First-principles data

We ran SOGGA11 on Au2Ni2SnSb (space group I4mm) and found that its density of states N(E) averaged over approximately EF ± 0.2 eV is 0.731 states/eV per atom.

We ran PBEsol on AlGa2Pd2 (space group P-3m1, trigonal) and found that its formation energy from the elements is -0.6 eV atom⁻¹.

When Ba2La4SO7 (space group R3m) (+4.5% biaxial strain in the (0001) plane, other dimensions held) is calculated with HSE06, the average nearest-neighbor distance is 2.484 Å, the minimum first-shell distance around La is 2.397 Å and the longest La–neighbour distance in the first coordination sphere is 2.745 Å.

We ran HSE06 on chalcostibite CuSbS2 (space group Pnma) (at 2 GPa) and found that its calculated minimum direct energy gap is 1.729 eV. In the lab, CuSbS2 (orthorhombic chalcostibite, Pnma) at ambient pressure shows a smallest direct gap of 1.41 eV (powder, UV-VIS-NIR diffuse reflectance).

We ran BEEF-vdW on MgHfIrAl (space group F-43m) and found that its C44 is 105.2 GPa, its median optical excitation energy is 3.163 eV, its νH is 0.313, its polycrystalline longitudinal sound velocity is 4.635 km s⁻¹, its isotropic aggregate VS is 2.418 km s⁻¹ and its θD^el is 315.5 K.

When Al2Ga3InP6 (space group P3m1, trigonal) is calculated with PET-OMat-S (machine-learned potential), the mean atomic volume is 22 Å³/atom.

When CdNaP (space group P63/mmc, hexagonal) is calculated with PBEsol, the mean atomic volume is 22 Å³/atom.

When Ga2MgSeSTe2 (space group P1, triclinic) is calculated with MACE-MPA-0 (machine-learned potential), the formation energy from the elements is -0.7 eV atom⁻¹.

When GeO2 (space group Ibam, orthorhombic) (at 6 GPa) is calculated with rVV10 (remark: doubtful: it relaxed to a cell whose proportions differ from the given one's by over 8%), the mean atomic volume is 12 Å³/atom. Experiment gives GeO2 (P42/mnm) at ambient pressure a volume of 9.20 Å³/atom (diffraction).

We ran r²SCAN+D4 on Ba3In2P4 (space group C2/c) and found that its formation energy from the elements is -1.0 eV atom⁻¹.

When MgCd7O8 (space group P3m1) is calculated with PBEsol, the minimum optical phonon frequency ω_min at the Γ point (imaginary modes negative) is 44.66 cm^-1, the average lattice thermal conductivity at 300 K is 6.517 W/(m K), the κ_lat ⊥ c at 300 K is 5.897 W/(m K), the κph ∥ c at 300 K is 7.757 W/(m K) and the direction-averaged lattice contribution to the thermal conductivity at 300 K with every element isotopically pure is 6.674 W/(m K).

When CuCo2Y2 (space group Immm, orthorhombic) (lattice parameters set to Y2Ir2Cu values) is calculated with HSE06 (remark: doubtful; without LO-TO splitting), the top zone-centre optical mode is 231 cm^-1.

When Zr3HfCN2 (space group Imm2, orthorhombic) is calculated with r2SCAN, the ρ is 8.311 g cm⁻³, the average nearest-neighbor distance is 2.252 Å, the length of lattice vector a is 4.583 Å, the b is 4.594 Å, the lattice constant c is 9.341 Å and the average distance from the Zr site to the atoms in its nearest-neighbour shell is 2.303 Å.

When GaInTi6N2 (space group Fm-3m, cubic) is calculated with PET-OMAD-S (machine-learned potential), the formation energy from the elements is -1.0 eV atom⁻¹.

When AlTaIn2B8 (space group P6/mmm, hexagonal) is calculated with SevenNet-l3i5 (machine-learned potential), the formation energy from the elements is 0.0 eV atom⁻¹.

We ran PBEsol on Cs3RbTe2 (space group P-4m2) (remark: without LO-TO splitting) and found that its top zone-centre optical mode is 80 cm^-1.